## AgHfF₆ in R3̄, no. 148
SevenNet-0 (machine-learned potential) results
remark: without LO-TO splitting
highest zone-center phonon: 614 cm⁻¹

## AlGaSSe2 in Cc
DFT-PBEsol results
volume: 23.6 Å³ per atom

## rubidium hexaiodotellurate(IV) in Fm3̄m, no. 225
r2SCAN0 results
theoretical smallest direct gap: 3.008 eV

## TiSnTaS6 in P3m1, -0.5% uniaxial strain along [11-20]
optB88-vdW results
theoretical band gap: 0.00 eV

## H₂V₂O₅ in C2/m, no. 12, ε_biax = +2.4% in the (001) plane, all other strains zero
PBEsol+DMFT results
largest lasting moment of a d shell in the paramagnet: 0.937 μB
largest instantaneous moment of a d shell: 1.567 μB
mass enhancement of the quasiparticles: 5.118

## LiUFe4Sb4 in Cmmm
DFT-PBEsol results
magnetic moment: 1.16 μB per atom

## Sr4SeTe3 in Cmmm, -1.2% uniaxial strain along [100]
BLYP+D3 results
theoretical band gap: 2.16 eV

## GaIn₃P₄ in Amm2, no. 38
HSE06@PBE results
theoretical smallest direct gap: 1.271 eV
experiment: In0.75Ga0.25P (P63mc): band gap = 1.6 eV (nanostructure, 10 K, photoluminescence assigned to band-to-band emission)

## lithium orthoarsenate in P4̄3n, no. 218, -1.5% equibiaxial strain in (001)
DFT-r2SCAN results
electron effective mass: 0.60 electron masses

## AlCuZr in P6̄2m, no. 189
DFT-HSE06 results
lowest optical phonon at the zone centre (negative if imaginary): 134.3 cm⁻¹

## double perovskite MoZnBa₂O₆
AK13 results
theoretical band gap: 2.46 eV

## PtPd₄Mn in C2/m, no. 12, ε_biax = +3% in the (001) plane, all other strains zero
DFT-PBEsol results
magnetic moment: 0.00 μB per atom

## NiWP in P6̄2m, no. 189, uniaxial strain ∥ [0001]: -3.6%, transverse dimensions constant
DFT-HSE06 results
density of states within about 0.2 eV of the Fermi level: 0.526 states/eV per atom

## Lu2O3 in P-3m1, on the lattice of Tb2O3
HSE06+BSE results
refractive index at 589 nm with excitons: 2.183
experiment: unstrained Lu2O3 (Ia-3): refractive index = 1.9349 (at 589 nm)

## Re₂V₂C₃ in C2/m, no. 12
mBEEF results
remark: doubtful: it includes the strain energy of another functional's geometry
formation energy: -0.06 eV per atom

## selenium monosulfide in P1, no. 1, +3% equibiaxial strain in (001)
HSE06+D3 results
volume: 30.7 Å³ per atom